As4Ca3Ni4 [Pmmm, #47] was studied in r2SCAN, where its V/N equals 17.6 Å^3/atom.
Within r2SCAN, CoRh5S8 [F-43m, #216] is found to have a V/N of 17.0 Å^3/atom.
Ga2K2Se3 [C2/m, #12] was studied in r2SCAN+rVV10, where its V/N equals 27.5 Å^3/atom.
Within r2SCAN+U, Na2CuP2O7 [C2/c] is found to have a V/N of 12.7 Å^3/atom. Measurements on Na2CuP2O7 (C2/c) find a volume of 12.77 Å³/atom (diffraction).
Pd6Sb2P [P-62m] was studied in r2SCAN, where its V/N equals 16.6 Å^3/atom.
Within r2SCAN, CrNi2Pd [P4/mmm] is found to have a V/N of 12.3 Å^3/atom.
Within r2SCAN+U, MnO5Sr2Tl [P4/mmm, #123] is found to have a V/N of 13.8 Å^3/atom.
BaAuAl [P4/nmm] was studied in r2SCAN, where its V/N equals 28.0 Å^3/atom.
Within r2SCAN+rVV10, InSe5Zn4 [R3m, #160] is found to have a V/N of 24.2 Å^3/atom.
V2Mo4Al3C3 [C2/c] was studied in r2SCAN, where its V/N equals 12.8 Å^3/atom.
Within r2SCAN, B12BrCs3H12 [R-3m, #166] is found to have a V/N of 13.4 Å^3/atom.
CaYAg4 [Cmmm] was studied in r2SCAN, where its V/N equals 21.4 Å^3/atom.
Within r2SCAN, Ca2F8Pb [C2/m, #12] is found to have a V/N of 14.3 Å^3/atom.
Within r2SCAN, Sr5Ca [Cmmm] is found to have a V/N of 54.3 Å^3/atom.
Within r2SCAN+rVV10, Po3RaSr2 [P-3m1, #164] is found to have a V/N of 42.7 Å^3/atom.
Ba3O6Sb2 [C2/m, #12] was studied in r2SCAN, where its V/N equals 18.8 Å^3/atom. In experiments on Ba3O6Sb2 (P-1), the volume is 20.26 Å³/atom (diffraction).